Calculated properties

Calculations on NiV in Pm-3m with MS-B86bl yield a density of states within about 0.2 eV of the Fermi energy of 1.187 states/eV per atom, an average vF of 3.058 10⁵ m/s, a spin polarization near the Fermi level of 11.02 % and a maximum local spin moment of 1.576 μ_B.

With r2SCAN+SOC, we obtain for O2Ru2S4Sr in C2 (+2% biaxial strain in the (001) plane) a density of states within about 0.2 eV of the Fermi energy of 0.447 states/eV per atom, an energy difference ΔE with respect to the unstrained lattice of 7.885 meV per atom and a mean in-plane stress (negative in compression) of 3.318 GPa.

Calculations on Pb5SrTe6 in C2/m with PBEsol yield a mean atomic volume of 34.0 Å³ per atom.

With PBEsol, we obtain for Ca3STe2 in I4/mmm a softest optical mode frequency at q = 0 (negative if unstable) of 51.71 1/cm, an average ε∞ of 6.435, an average lattice thermal conductivity at 300 K of 4.228 W/m-K, a lattice contribution to the thermal conductivity normal to the c axis at 300 K of 5.013 W/m-K, an orientation-averaged phonon thermal conductivity at 300 K for isotopically pure material of 4.356 W/m-K and a directionally averaged long-wavelength refractive index of 2.537.

With HSE06, we obtain for Au2NbV in P4/mmm a mean atomic volume of 16.3 Å³ per atom.

Calculations on Lu in P63/mmc with HSE06 (remark: without LO-TO splitting) yield a highest optical phonon frequency at Γ of 124 1/cm.

Calculations on CuSSbSi in R3m with PET-OMAD-S (machine-learned potential) yield a mean atomic volume of 21.3 Å³ per atom.

When Al2Ca (Fd-3m) is measured, the volume is 21.49 Å³/atom (diffraction). With HSE06, we obtain for C15 Al2Ca in Fd-3m a mean atomic volume of 21.5 Å³ per atom.

Calculations on LiRuSb2O6 in R3 with LDA (remark: doubtful: it relaxed to a cell whose proportions differ from the given one's by over 8%) yield a mean atomic volume of 11.7 Å³ per atom.

Calculations on CsRb2BiF6 in R3 with r²SCAN yield a conduction-band effective mass of 1.70 m_e.

With HSE06, we obtain for Ge3PbTi8 in Imm2 a density of states within about 0.4 eV of the Fermi energy of 0.427 states/eV per atom.

As measured, Nb3Rh (Pm-3n) has a volume of 16.73 Å³/atom (diffraction). Calculations on Nb3Rh in Fm-3m with PET-OMat-S (machine-learned potential) yield a mean atomic volume of 17.1 Å³ per atom.